When InO(OH) (Pmn21) is measured, the volume is 9.80 Å³/atom (diffraction). At the optB86b-vdW level, InO(OH) in Pmn21 shows an atomic volume of 10.2 Å³ per atom. According to self-consistent phonons (a learned potential corrected by r²SCAN, on DFT's structure as the potential relaxed it when warm), Cu3ScSe3 in #148 has a SCPH atomic volume at 300 K using an r2SCAN-corrected potential of 18.80 Å³ per atom, a vibrational anharmonicity σ at 300 K calculated by SCPH with an r2SCAN-corrected machine-learning force field of 0.37 and an anharmonicity measure σ^A at 300 K without zero-point motion (SCPH, r2SCAN-corrected potential) of 0.37. At the r²SCAN level, Ta2MoC3 in P63/mmc shows a D_calc of 12.64 g/cm^3, an energy above the convex hull of competing phases of 68 meV/atom, an E_coh per atom of 7.84 eV atom⁻¹ and a DOS at the Fermi level of 0.27 per eV per atom. At the r²SCAN level, K2Al7 in P-3m1 shows a theoretical band-gap energy of 0.00 eV.